DFT results

WMoS4 (P-3m1) was studied in LDA, where its computed largest E$_{g}$ near the Fermi energy equals 0.733 eV and its computed gap between the highest occupied and lowest unoccupied levels equals 0.733 eV. When WMoS4 (alloy, P63/mmc) is measured, the band gap is 1.4 eV (photoluminescence at ambient conditions).
A neutral O vacancy (4-fold site) in monoclinic zirconia (P2$_{1}$/c) (24 atoms/cell) was studied in PBE0@PBE, where its computed largest E$_{g}$ near the Fermi energy equals 3.199 eV and its computed gap between the highest occupied and lowest unoccupied levels equals 2.678 eV. In experiments on undoped ZrO2 (P21/c), the band gap is 5.5 eV.